Calculated properties

- tetragonal Al$_5$NbTaTi [P4/mmm]: GGA-PBE (remark: doubtful: it includes the strain energy of another functional's geometry) formation energy -0.34 eV per atom
- InAlPAs [P3m1], +1.5% biaxial strain in the (0001) plane: PET-MAD-S 1.6+D3(BJ) (machine-learned potential) volume 24.5 Å³ per atom
- SrAl2 [Fd-3m], on the lattice of LaAl2: PET-OMAD-S (machine-learned potential) (remark: without LO-TO splitting) highest zone-center phonon frequency 324 cm⁻¹
- zincblende SeZn, under biaxial strain of +1% in the (110) plane: PET-MAD-S 1.6 (machine-learned potential) volume 23.0 Å³ per atom [measured: unstrained SeZn (F-43m): volume 22.76 Å³/atom (diffraction)]
- tetragonal MoNTi [I4$_1$md]: PET-OMat-S (machine-learned potential) volume 12.4 Å³ per atom
- B1 BrNa: GGA-PBEsol mean lattice thermal conductivity at 300 K 2.943 W/(m K), mean lattice thermal conductivity at 300 K with a single isotope of each element 2.959 W/(m K) [measured: thermal conductivity 2.5 W/(m K) (polycrystal, 273 K, pressed at 8000 atm)]
- hcp Ag [P63/mmc], at 4.5 GPa: r²SCAN density of states within about 0.2 eV of the Fermi level 0.262 states/eV per atom, mean Fermi velocity 14.25 10⁵ m/s, Drude plasma energy (mean over directions) 9.408 eV, Drude plasma energy (in the basal plane) 9.432 eV, Drude plasma energy (along c) 9.360 eV, resistivity times mean free path, ρλ (mean over directions) 8.218 10⁻¹⁶ Ω m² [measured: Ag (Fm-3m) at ambient pressure: plasma energy 9.12 eV (Drude model), plasma energy 9.2 eV (Drude fit with constant interband permittivity)]
- cubic LaZn [Pm-3m], under biaxial strain of -1.5% in the (110) plane: GGA-PBEsol density of states within about 0.2 eV of the Fermi level 0.989 states/eV per atom, mean Fermi velocity 4.504 10⁵ m/s, Drude plasma energy (mean over directions) 5.220 eV, resistivity times mean free path, ρλ (mean over directions) 10.30 10⁻¹⁶ Ω m², energy relative to the unstrained cell 3.966 meV/atom, mean in-plane stress, positive in tension -1.735 GPa
- SrSn2P2 [P-3m1]: GGA-PBEsol lowest optical phonon at the zone centre (negative if imaginary) 37.76 cm⁻¹
- HgTe [F-43m]: SCAN volume 34.1 Å³ per atom [measured: volume 34.01 Å³/atom (diffraction)]
- rhombohedral InNaO$_2$ [R-3m]: GGA-PBEsol volume 12.5 Å³ per atom
- rhombohedral AlBP$_2$ [R3m], under biaxial strain of -1% in the (11-20) plane: PBEsol on HSE06 bands with spin–orbit coupling electron mobility at 300 K (normal to the strained plane) 660.7 cm²/(V s)
- MgGeN2 [P3m1], -0.8% biaxial strain in the (0001) plane: GGA-PBEsol strain normal to the (0001) plane 0.383 %
- tetragonal BaSe$_3$ [P-42$_1$m]: GGA-PBEsol elastic Debye temperature 221.4 K
- B2 RuTi [Pm-3m], under an applied pressure of 3 GPa: r²SCAN density of states within about 0.2 eV of the Fermi level 0.238 states/eV per atom, mean Fermi velocity 6.785 10⁵ m/s
- delta-H$_2$Ti: GGA-PBEsol lowest optical phonon at the zone centre (negative if imaginary) 1162 cm⁻¹